Within r2SCAN+D4, Mg4SSe2Te (space group P-4m2, tetragonal) is found to have a volume per atom of 26.7 Å³/atom.

CsMg4PAs2 (space group P4/mmm, tetragonal) was studied in HISS, where its volume per atom equals 26.3 Å³/atom.

the potassium indium chloride KInCl2 (space group R-3m, rhombohedral) was studied in DFT-PBEsol, where its volume per atom equals 38.5 Å³/atom.

Within hybrid DFT (HSE06), the hafnium zirconium titanium arsenide HfZrTi2As2 (space group I4mm, tetragonal) (at 5 GPa) is found to have a volume per atom of 16.8 Å³/atom.

Within BLYP+U, Zn5SSe4 (space group R3m, rhombohedral) is found to have a volume per atom of 23.8 Å³/atom.

Within rigid-ion Morse (force field), the calcium zinc oxide Ca3ZnO4 (space group Cmmm, orthorhombic) (-0.8% strain applied along the [001] axis) is found to have a volume per atom of 12.5 Å³/atom.

AgAl3 intermetallic (space group Cmcm, orthorhombic) was studied in DFT-PBEsol, where its volume per atom equals 16.3 Å³/atom.

Within PET-OMAD-S (machine-learned potential), the cesium sodium cadmium sulfide CsNaCdS2 (space group I-4m2, tetragonal) is found to have a volume per atom of 27.0 Å³/atom.

Within DFT (r2SCAN), BaHfP2O8 (space group C2/m) (-1.5% uniaxial strain along [001]) is found to have a volume per atom of 14.8 Å³/atom.

Within optB88-vdW, Ti2Rh intermetallic (space group I4/mmm, tetragonal) (+1% isotropic strain within the (100) plane) is found to have a volume per atom of 15.5 Å³/atom.

K2MgH3F (space group Immm, orthorhombic) was studied in DFT-PBEsol, where its volume per atom equals 15.4 Å³/atom.

Within PET-OMat-S (machine-learned potential), Zn3PI3 (space group Pm) (-3.6% uniaxial strain along [100]) is found to have a volume per atom of 30.4 Å³/atom.

Within PET-OMAD-S (machine-learned potential), monoclinic AlNbO4 (space group C2/m, monoclinic) is found to have a volume per atom of 11.8 Å³/atom.

Within DFT (r2SCAN), the molybdenum vanadium nitride Mo2VN3 (space group Amm2, orthorhombic) is found to have a volume per atom of 9.6 Å³/atom.

Within PET-OMat-S (machine-learned potential), the platinum zinc germanide PtZn2Ge (space group P6_3/mmc, hexagonal) is found to have a volume per atom of 16.5 Å³/atom.

MgCd5Te6 (space group P3m1) was studied in DFT (r2SCAN), where its volume per atom equals 35.0 Å³/atom.

Within DFT (r2SCAN), YScO2S (space group P4mm, tetragonal) is found to have a volume per atom of 17.0 Å³/atom.

LaIrAl3 intermetallic (space group I4mm, tetragonal) was studied in hybrid DFT (HSE06), where its volume per atom equals 20.2 Å³/atom.

When PdSn4 (Ccce) is measured, the volume is 23.55 Å³/atom (diffraction). PdSn4 (space group Ccce) was studied in DFT-PBEsol, where its volume per atom equals 23.6 Å³/atom.

Y4NS3 (space group I4/mmm, tetragonal) was studied in r2SCAN+SOC, where its volume per atom equals 19.7 Å³/atom.

Experimentally, unstrained Sc2Si2O7 (C2/m) has a volume of 11.47 Å³/atom (diffraction). thortveitite (Sc2Si2O7) (+1% strain applied along the [001] axis) was studied in DFT-PBEsol, where its volume per atom equals 11.5 Å³/atom.

YCu4Ga intermetallic (space group Cmmm, orthorhombic) was studied in DFT (LDA), where its volume per atom equals 14.3 Å³/atom.

the lutetium scandium tantalum oxide Lu5ScTaO12 (space group P1, triclinic) was studied in MACE-MPA-0 (machine-learned potential), where its volume per atom equals 12.7 Å³/atom.

In the lab, unstrained WP (Pnma) shows a volume of 14.39 Å³/atom (diffraction). MnP-type WP (-1% isotropic strain within the (010) plane) was studied in r2SCAN-L, where its volume per atom equals 14.6 Å³/atom.

Within DFT (LDA), HfSSe (space group P3m1, trigonal) (at 1.5 GPa) is found to have a volume per atom of 21.1 Å³/atom.

Mg2ZrSO3 (space group Cm, monoclinic) was studied in DFT-PBEsol, where its volume per atom equals 14.8 Å³/atom.

Within DFT (r2SCAN), Ga3BP3As (space group Amm2) is found to have a volume per atom of 18.5 Å³/atom.

Measurements on AgSrAs (P63/mmc) find a volume of 24.55 Å³/atom (diffraction). the silver strontium arsenide AgSrAs (space group P4/nmm, tetragonal) was studied in hybrid DFT (HSE06), where its volume per atom equals 24.7 Å³/atom.

Within DFT (r2SCAN), BeHg3S2Se2 (space group Fmm2) is found to have a volume per atom of 24.1 Å³/atom.

Within PET-MAD-S 1.6 (machine-learned potential), Ta3Ru intermetallic (space group Fm-3m, cubic) is found to have a volume per atom of 16.6 Å³/atom.

Measurements on unstrained CoB (Pnma) find a volume of 7.86 Å³/atom (diffraction). the cobalt boride CoB (space group Pnma, orthorhombic) (-1.5% isotropic strain within the (010) plane) was studied in hybrid DFT (HSE06), where its volume per atom equals 7.3 Å³/atom.

NaH2SI (space group Pmma, orthorhombic) was studied in DFT-PBEsol, where its volume per atom equals 23.4 Å³/atom.